When InO3W (Pm-3m) (input structure in space group R-3c) is calculated with DFT (PBE), the average volume per atom is 12.9 A^3/atom.
When chalcopyrite MgSb2Si is calculated with DFT (PBEsol) (remark: without LO-TO splitting), the ω_max(Γ) is 337 1/cm.
We ran DFT (PBEsol) on AlIn3N6Sc2 (Amm2) (uniaxial strain ∥ [010]: -3%) and found that its effective mass of electrons is 0.19 m0.
We ran DFT (PBE) on LuO8Ta2Y (C2) (ε_biax = +2.4% in the (001) plane, all other strains zero) (remark: doubtful) and found that its effective mass of electrons is 1.53 m0.
We ran r2SCAN meta-GGA on InAlO3 (R32) and found that its E_form is -2.52 eV atom⁻¹.
When Hf3N4Ti (R-3m) ((10-10) biaxial strain, ε = +1.6%) is calculated with DFT (PBE), the density of states within about 0.2 eV of the Fermi energy is 0.338 states/eV per atom, the strain energy is 8.740 meV per atom and the average in-plane stress (tensile positive) is 7.863 GPa.
When Ti4Si3Ge (P2/m) (-0.75% uniaxial strain along [100]) is calculated with DFT (PBE), the maximum distance from Si to its first-shell neighbors is 3.027 angstrom and the mean lateral strain ε_lat is 0.193 %.
We ran DFT-LDA on a two-dimensional crystal of PtSSe and found that its electron affinity is 4.65 eV.
When O4SbTa (Pmn21) is calculated with DFT (PBEsol), the Voigt–Reuss–Hill shear modulus is 49.78 GPa, the Young's modulus (Voigt–Reuss–Hill average) is 121.5 GPa, the Poisson's ratio from the Hill-averaged bulk and shear moduli is 0.220, the isotropic aggregate VP is 4.325 km s⁻¹ and the aggregate shear-wave velocity VS is 2.591 km s⁻¹.
When As3O14PSi2 (P1) ((001) biaxial strain, ε = -1%) is calculated with HSE06@PBE, the calculated minimum direct band gap is 4.824 eV.
When CoPt3Ge2Si2 (Pm) is calculated with MACE-MPA-0 (machine-learned potential), the E_form is -0.54 eV atom⁻¹.
We ran DFT (PBEsol) on CdMgO10Zn8 (P3m1) and found that its minimum optical phonon frequency ω_min at the Γ point (imaginary modes negative) is 31.17 1/cm.
We ran PBE+D3 on Cd2STe (P3m1) and found that its average volume per atom is 30.0 A^3/atom.
When B2 RuAl (Pm-3m) (+0.5% biaxial strain in the (111) plane) is calculated with DFT (PBEsol), the average volume per atom is 13.3 A^3/atom. In the lab, unstrained RuAl (Pm-3m) shows a volume of 13.39 Å³/atom (diffraction).
When GeBi3SbS7 (P3m1) is calculated with DFT-LDA (remark: doubtful: the gap is so narrow that the bands may be inverted), the harmonic mean of the directional hole effective masses is 0.218 m0.
When CuGaO2 (P4mm) is calculated with PBE+D3(BJ), the density of states within about 0.2 eV of the Fermi energy is 0.353 states/eV per atom, the mean Fermi velocity ⟨vF⟩ is 5.218 10⁵ m/s, the C11 is 102.8 GPa, the C12 is 121.4 GPa, the C13 is 1.54 GPa and the C33 is 45.36 GPa.
When InGa4AlP6 (R3) (+2% biaxial strain in the (0001) plane) is calculated with DFT-LDA, the calculated band gap Eg is 0.85 eV.
When AuGaTe2 (P3m1) ((0001) biaxial strain, ε = +1%) is calculated with DFT-LDA, the length of lattice vector a is 4.436 angstrom, the length of lattice vector c is 6.999 angstrom, the density ρ is 7.266 g/cm³, the mean NN distance is 2.646 angstrom, the shortest Te–X distance (X in the first shell) is 2.597 angstrom and the maximum distance from Te to its first-shell neighbors is 2.774 angstrom.
When Ge2PbSe3 (P-3m1) ((0001) biaxial strain, ε = -0.8%) is calculated with DFT (PBE), the average volume per atom is 24.8 A^3/atom.
We ran DFT (PBEsol) on O2V (I41/amd) and found that its density ρ is 4.322 g/cm³, its mean NN distance is 1.903 angstrom, its length of lattice vector a is 3.735 angstrom, its length of lattice vector c is 9.137 angstrom and its average V-site bond length (6 nearest neighbors) is 1.908 angstrom. In the lab, O2V (P21/c) shows a density of 4.65 g/cm³.
When SrZn2P2 (P-3m1) (+4.5% shear strain between [11-20] and [0001]) is calculated with DFT (PBEsol), the calculated minimum direct band gap is 0.872 eV. When unstrained SrZn2P2 (P-3m1) is measured, the smallest direct gap is 1.89 eV (powder, diffuse reflectance).
We ran GFN1-xTB (tight binding) on MoNbS2Se2 (P-6m2) ((0001) biaxial strain, ε = -3%) (remark: doubtful: it relaxed to a cell whose proportions differ from the given one's by over 8%) and found that its density of states within about 0.2 eV of the Fermi energy is 0.867 states/eV per atom, its strain energy is 15.36 meV per atom and its average in-plane stress (tensile positive) is -4.885 GPa.
We ran DFT (PBE) on rutile SnO2 (P42/mnm) and found that its E_form is -1.64 eV atom⁻¹. In the lab, it shows a formation enthalpy of -138.8 kcal/mol (rutile).
When Ba2Zr6BCl17 (I4/m) is calculated with DFT (PBEsol), the length of lattice vector a is 11.50 angstrom, the length of lattice vector c is 9.863 angstrom, the density ρ is 3.656 g/cm³, the mean NN distance is 2.529 angstrom, the shortest B–X distance (X in the first shell) is 2.282 angstrom and the maximum distance from B to its first-shell neighbors is 2.308 angstrom. When it is measured, a = 11.473, c = 9.881 Å (diffraction).
We ran DFT (PBEsol) on CGeSi14 (P3m1) (uniaxial strain ∥ [11-20]: +1.6%) and found that its average volume per atom is 19.1 A^3/atom.
When GeSi4C4Sn (P3m1) (+2% biaxial strain in the (10-10) plane) is calculated with DFT (PBEsol), the average volume per atom is 13.5 A^3/atom.
We ran DFT (PBEsol) on a two-dimensional crystal of CdSe2Sn (uniaxially strained by +0.75% along a shortest lattice vector) and found that its harmonic mean of the directional hole effective masses is 0.672 m0, its strain energy is 0.175 meV per atom and its uniaxial stress (tension positive) is 0.194 N/m.
When AlCsO2 (Fd-3m) is calculated with PET-OMat-S (machine-learned potential), the average volume per atom is 17.3 A^3/atom. In the lab, it shows a volume of 16.60 Å³/atom (diffraction).
We ran r2SCAN meta-GGA on NbO8Sc2Ta (Immm) and found that its average volume per atom is 11.9 A^3/atom.
We ran DFT-LDA on a two-dimensional crystal of HfSe4Zr (uniaxial Δa/a0 = +3% at fixed transverse dimensions, with a the shortest lattice vector) (remark: without LO-TO splitting) and found that its ω_max(Γ) is 239 1/cm.
We ran PBE+D3(BJ) on Ga2In2SSe3 (P3m1) ((0001) biaxial strain, ε = -1.2%) and found that its harmonic mean of the directional hole effective masses is 0.382 m0, its strain energy is 2.458 meV per atom and its average in-plane stress (tensile positive) is -1.177 GPa.
When Al2Ru (I4/mmm) is calculated with revPBE, the E_form is -0.65 eV atom⁻¹.